compound; symmetry; measured; functional; atomic volume [Å³ per atom]
Cu₄PdPt₅; P4/mmm, No. 123; -; EAM (force field); 13.2
Ca₃PClI₂; P4/mmm, No. 123; -; r²SCAN; 31.5
Pt₂Mg₅Ba; Immm, No. 71; -; GGA-PBEsol; 23.0
Mg₅SrO₆; C2/m, No. 12; -; SevenNet-l3i5+D3(BJ) (machine-learned potential); 10.7
AlCu₃Ni₄; I4/mmm, No. 139; -; r²SCAN; 11.0
triclinic IrTe2; P-1; IrTe2 (C2): volume = 23.77 Å³/atom (100 K, diffraction); PET-OMat-S (machine-learned potential); 25.5
AlPdZr₂; P4/mmm, No. 123; -; r2SCAN+D3(BJ); 18.2
NiTaSi; R3̄m, No. 166; -; GGA-PBEsol; 14.9
Mg3Zn2; Immm; -; LDA; 18.1
ZrKF₅; Immm, No. 71; ZrKF5 (P-1): volume = 13.64 Å³/atom (293 K, diffraction); SevenNet-l3i5+D3(BJ) (machine-learned potential); 20.6
BiLaTe; Pnma, No. 62; -; GGA-PBEsol; 31.7
Ni₃PdB₂; Fmm2, No. 42; -; GGA-PBEsol; 9.3
Ga₃AlLa₄O₁₂; P1̄, No. 2; -; r²SCAN; 11.6
Zn₃BeTe₃S; R3m, No. 160; -; r²SCAN; 24.4
NbTl₂CsTe₄; I4̄2m, No. 121; -; GGA-PBEsol; 37.8
TiNbIr2Co2; Amm2; -; SevenNet-0 (machine-learned potential); 13.8
Ga₄As₃N; Pm3̄m, No. 221; -; PET-OMat-S (machine-learned potential); 17.5
MgRh4Zn2Ge; P4/mmm; -; HSE; 13.6
Ni₃CuCs₄As₄; P1, No. 1; -; r²SCAN; 30.6
Ag₄Y₄Se₃STe₄; Pm, No. 6; -; GGA-PBEsol; 25.7
Cd₃PbSe₂S₂; Cm, No. 8; -; PET-MAD-S 1.6 (machine-learned potential); 27.9
Zr₂Hf₂S₅O; Cm, No. 8; -; GGA-PBEsol; 18.0
Nb5VMoMn; Amm2; -; GGA-PBEsol; 15.8
Ru₅Cu₃V; Imm2, No. 44; -; MACE-MPA-0 (machine-learned potential); 13.1
Rb2Li4Ac2BiSb3; Cm; -; HSE; 32.4
Fe3Ir3Co8; Cmmm; -; SevenNet-0 (machine-learned potential); 11.5
SnGaNiSiO₆; R3, No. 146; -; GGA-PBEsol; 9.9
FeB4; Pnnm; volume = 7.28 Å³/atom (diffraction); HSE; 7.0
ZnTi₈Sb₂; C2/m, No. 12; -; MACE-MPA-0 (machine-learned potential); 17.6
Hf₃N; P6₃22, No. 182; -; rMS-RPBEl; 17.3
CsRbCd₈P₄Bi₂; C2/m, No. 12; -; PET-OMAD-S (machine-learned potential); 27.7
HfCuKS₃; Cmcm, No. 63; -; r²SCAN; 21.2